Simulation summary

In experiments on Ba2NiMoO6 (Fm-3m), the volume is 13.03 Å³/atom (diffraction). Calculations on double perovskite Ba2NiMoO6 with r2SCAN meta-GGA yield a volume per atom of 13.1 A^3/atom.